DFT results

InBO3 (R32, No. 155); r2SCAN meta-GGA; incompressibility 163 GPa; vs expt.: InBO3 (R-3c): bulk modulus 158 GPa (synchrotron powder XRD in a diamond anvil cell at room temperature)
FeIrSi (1 0 0) (Pnma, No. 62); r2SCAN meta-GGA; surface energy 1.98 J/m2